Computed values

We ran PBEsol on L12 CrPt3 (Pm-3m) and found that its electron-phonon resistivity at 300 K is 29.0 μΩ cm.

When holes in BaGe2F6 (C2/c) is calculated with r2SCAN with spin–orbit coupling, the (S²σ/τ)_max at T = 300 K is 6.7 ×10¹⁰ W/(m K² s), the (S²σ/τ)_max at T = 600 K is 11 ×10¹⁰ W/(m K² s) and the (S²σ/τ)_max at T = 900 K is 13 ×10¹⁰ W/(m K² s).

When K4I2O9 (No. 194) is calculated with r2SCAN, the atomic volume is 17.1 Å³ per atom. When it is measured, the volume is 17.10 Å³/atom (diffraction).

When Cs4K2CuSi2O8 (No. 136) (at T = 300 K) is calculated with r2SCAN, the frequency ω at which the normalized cumulative κL of 100 nm grains reaches 50% is 39 cm^-1 and the frequency ω at which the normalized cumulative κL of 100 nm grains reaches 90% is 299 cm^-1.

We ran r2SCAN on Cs2Sb3O(PO4)3 (No. 2) (at T = 300 K) and found that its third-order anharmonic force in classically sampled thermal configurations as a percent of the harmonic force is 14, its 4ph percentage of the scattering rate of heat-carrying modes is 30 and its coherence contribution to lattice thermal conductivity in percent is 56.

We ran r2SCAN on SrHCl (P4/nmm) and found that its 1D u_rms(Sr) at 0 K is 0.043 Å, its 1D u_rms(H) at 0 K is 0.140 Å and its 1D u_rms(Cl) at 0 K is 0.059 Å.

When MgHf2O5 (Cmcm) is calculated with r2SCAN, the phonon free energy at 50 K is 67 meV/atom, the phonon free energy at 100 K is 66 meV/atom, the phonon free energy at 200 K is 57 meV/atom, the phonon free energy at 298 K is 41 meV/atom, the phonon free energy at 600 K is -45 meV/atom and the phonon free energy at 1000 K is -214 meV/atom.

We ran PBEsol with spin–orbit coupling on Th (Fm-3m) and found that its temperature coefficient of resistivity at 300 K is 0.34 % per K, its resistivity ρ at T = 77 K is 2.4 μΩ cm, its 8 nm wire resistivity at 300 K along the best of three axes is 21 μΩ cm, its current-weighted carrier mean free path ℓ (300 K) is 7.4 nm, its τ_Drude (300 K) is 9.9 fs and its electronic part of the thermal conductivity at 300 K derived from the electrical resistivity via the W–F law is 66 W/(m·K).

We ran r2SCAN with spin–orbit coupling on electrons in ZnAuF5 (P-1) and found that its Seebeck coefficient at 600 K and a carrier concentration of 1e+18 cm⁻³ is -779 μV/K, its Seebeck coefficient at 600 K and a carrier concentration of 1e+19 cm⁻³ is -580 μV/K, its Seebeck coefficient at 600 K and a carrier concentration of 1e+20 cm⁻³ is -383 μV/K and its Seebeck coefficient at 600 K and a carrier concentration of 1e+21 cm⁻³ is -191 μV/K.

When Y3MgAlS7 (yttrium magnesium aluminum sulfide) (No. 173) (at T = 600 K) is calculated with r2SCAN, the median mean free path Λ of thermal energy carriers is 14 nm, the median phonon group velocity (heat-carrying modes) is 2.9 km/s and the thermal-conductivity-weighted median phonon lifetime is 4.3 ps.

When Ba3MoO6 (R-3) is calculated with r2SCAN, the mean vibrational wavenumber of the Ba sublattice is 103 cm^-1, the mean vibrational wavenumber of the Mo sublattice is 249 cm^-1 and the mean vibrational wavenumber of the O sublattice is 365 cm^-1.

We ran r2SCAN with spin–orbit coupling on hole carriers in ordered Mg0.75Hg0.25Te (No. 215) and found that its Seebeck coefficient at 300 K and a carrier concentration of 1e+18 cm⁻³ is 526 μV/K, its Seebeck coefficient at 300 K and a carrier concentration of 1e+19 cm⁻³ is 330 μV/K, its Seebeck coefficient at 300 K and a carrier concentration of 1e+20 cm⁻³ is 150 μV/K and its Seebeck coefficient at 300 K and a carrier concentration of 1e+21 cm⁻³ is 46 μV/K.

When n-type carriers in CaBi2B4O10 (No. 2) is calculated with r2SCAN with spin–orbit coupling, the Seebeck coefficient at 300 K and a carrier concentration of 1e+18 cm⁻³ is -652 μV/K, the Seebeck coefficient at 300 K and a carrier concentration of 1e+19 cm⁻³ is -454 μV/K, the Seebeck coefficient at 300 K and a carrier concentration of 1e+20 cm⁻³ is -259 μV/K and the Seebeck coefficient at 300 K and a carrier concentration of 1e+21 cm⁻³ is -78 μV/K.

When hole carriers in Hf2ZrNi4Sb4 (hafnium zirconium nickel antimonide) (No. 121) is calculated with r2SCAN with spin–orbit coupling (remark: The undoped crystal's own electrons and holes change the coefficient by 10 μV/K or more up to 10¹⁸ per cm³ at 600 K and up to 10¹⁹ at 900 K, and the second set's often at heavier doping and lower temperature too. Those values, of which some even have their sign reversed, hang on the gap, and on giving electrons and holes the same relaxation time. HSE06 gives these bands a gap of 0.87 eV), the (S²σ/τ)_max at T = 300 K is 25 ×10¹⁰ W/(m K² s), the (S²σ/τ)_max at T = 600 K is 49 ×10¹⁰ W/(m K² s) and the (S²σ/τ)_max at T = 900 K is 60 ×10¹⁰ W/(m K² s).

We ran r2SCAN+rVV10 on BaGaAlTe4 (P4/nbm) and found that its average on-site IFC (Ba) is 52 N/m, its average on-site IFC (Ga) is 122 N/m, its average on-site IFC (Al) is 134 N/m and its average on-site IFC (Te) is 95 N/m.

We ran r2SCAN+rVV10 on Sc2SnTe4 (scandium tin telluride) (No. 12) and found that its 1D u_rms(Sc) at 0 K is 0.051 Å, its 1D u_rms(Sn) at 0 K is 0.048 Å and its 1D u_rms(Te) at 0 K is 0.041 Å.

When Ir2Si (Pnma) (at 600 K) is calculated with r2SCAN, the frequency at 50% cumulative lattice thermal conductivity is 68 cm^-1 and the frequency at 90% cumulative lattice thermal conductivity is 149 cm^-1.

When holes in Sr3ZnSb2O9 (P-3m1) is calculated with r2SCAN with spin–orbit coupling, the Seebeck coefficient at 300 K and a carrier concentration of 1e+18 cm⁻³ is 751 μV/K, the Seebeck coefficient at 300 K and a carrier concentration of 1e+19 cm⁻³ is 553 μV/K, the Seebeck coefficient at 300 K and a carrier concentration of 1e+20 cm⁻³ is 356 μV/K and the Seebeck coefficient at 300 K and a carrier concentration of 1e+21 cm⁻³ is 170 μV/K.

When HoBi2O4Br (No. 123) (at T = 300 K) is calculated with r2SCAN, the third-order anharmonic force in classically sampled thermal configurations as a percent of the harmonic force is 15, the 4ph percentage of the scattering rate of heat-carrying modes is 10 and the coherence contribution to lattice thermal conductivity in percent is 3.

When Ti2NiRuSb2 (titanium nickel ruthenium antimonide) (No. 122) is calculated with HSE06 with spin–orbit coupling, the σ/τ (undoped, 600 K) is 0.0046 ×10¹⁸ per Ω m s and the σ/τ (undoped, 900 K) is 0.11 ×10¹⁸ per Ω m s.

When SnO (tin oxide) (No. 29) is calculated with r2SCAN+rVV10 and r2SCAN, the single-crystal elastic constant C11 is 55.6 GPa, the single-crystal elastic constant C12 is 4.9 GPa, the single-crystal elastic constant C13 is 2.4 GPa, the single-crystal elastic constant C22 is 31.9 GPa, the single-crystal elastic constant C23 is 14.4 GPa and the single-crystal elastic constant C33 is 49.9 GPa.

When BiScO4 (bismuth scandium oxide) (No. 13) is calculated with HSE06, the high-frequency relative permittivity is 4.87, the refractive index (RI) is 2.21, the birefringence is 0.142, the sub-gap reflectivity R is 0.142 and the electronic polarizability αe is 10.2 Å³ per formula unit.

When Sr4PtO6 (strontium platinum oxide) (No. 167) (at T = 600 K) is calculated with r2SCAN, the median mean free path Λ of thermal energy carriers is 9.6 nm, the median phonon group velocity (heat-carrying modes) is 2.6 km/s and the thermal-conductivity-weighted median phonon lifetime is 3.2 ps.

We ran HSE06 with spin–orbit coupling on n-type carriers in Rb2Si4O9 (No. 176) and found that its Seebeck coefficient at 600 K and a carrier concentration of 1e+18 cm⁻³ is -476 μV/K, its Seebeck coefficient at 600 K and a carrier concentration of 1e+19 cm⁻³ is -280 μV/K and its Seebeck coefficient at 600 K and a carrier concentration of 1e+20 cm⁻³ is -110 μV/K.

When KScTeSe (No. 160) is calculated with r2SCAN+rVV10, the cV(298 K) is 0.330 kJ/(kg K).

We ran HSE06 with spin–orbit coupling on n-type carriers in shandite Co3InSnS2 and found that its (S²σ/τ)_max at T = 300 K is 36 ×10¹⁰ W/(m K² s), its (S²σ/τ)_max at T = 600 K is 67 ×10¹⁰ W/(m K² s) and its (S²σ/τ)_max at T = 900 K is 85 ×10¹⁰ W/(m K² s).

We ran r2SCAN with spin–orbit coupling on n-type carriers in SrSF (No. 64) and found that its Seebeck coefficient at 300 K and a carrier concentration of 1e+18 cm⁻³ is -751 μV/K, its Seebeck coefficient at 300 K and a carrier concentration of 1e+19 cm⁻³ is -553 μV/K, its Seebeck coefficient at 300 K and a carrier concentration of 1e+20 cm⁻³ is -354 μV/K and its Seebeck coefficient at 300 K and a carrier concentration of 1e+21 cm⁻³ is -150 μV/K.

We ran r2SCAN on FeTh2Se5 (iron thorium selenide) (No. 15) (at T = 600 K) and found that its κ_lat (a axis) is 0.74 W/(m·K), its lattice contribution to the b-axis thermal conductivity is 0.62 W/(m·K) and its c-axis lattice thermal conductivity is 0.85 W/(m·K).

We ran r2SCAN on CuBeGaSe3 (copper beryllium gallium selenide) (No. 8) (at T = 600 K) and found that its third-order anharmonic force in classically sampled thermal configurations as a percent of the harmonic force is 27, its 4ph percentage of the scattering rate of heat-carrying modes is 20 and its coherence contribution to lattice thermal conductivity in percent is 3.

We ran r2SCAN with spin–orbit coupling on n-type carriers in RbSnIO6 (No. 182) and found that its Seebeck coefficient at 900 K and a carrier concentration of 1e+18 cm⁻³ is -579 μV/K, its Seebeck coefficient at 900 K and a carrier concentration of 1e+19 cm⁻³ is -382 μV/K, its Seebeck coefficient at 900 K and a carrier concentration of 1e+20 cm⁻³ is -195 μV/K and its Seebeck coefficient at 900 K and a carrier concentration of 1e+21 cm⁻³ is -62 μV/K.

When hole carriers in CdC2H3PO3·H2O (No. 31) is calculated with r2SCAN with spin–orbit coupling, the (S²σ/τ)_max at T = 300 K is 5.8 ×10¹⁰ W/(m K² s), the (S²σ/τ)_max at T = 600 K is 15 ×10¹⁰ W/(m K² s) and the (S²σ/τ)_max at T = 900 K is 20 ×10¹⁰ W/(m K² s).

We ran r2SCAN on 3R-MoSeS (No. 160) and found that its powder d_eff is 31.5 pm/V, its maximum SHG coefficient d for parallel pump and harmonic polarizations is 68.0 pm/V and its Miller's delta is 0.020 pm/V.